B2 PdCu (space group Pm-3m, No. 221) by MEAM (force field) → volume 12.7 Å³ per atom [experiment: volume 13.34 Å³/atom (diffraction)]
3C-SiC, at 5 GPa by r²SCAN → volume 10.2 Å³ per atom [experiment: SiC (F-43m) at ambient pressure: volume 10.35 Å³/atom (diffraction)]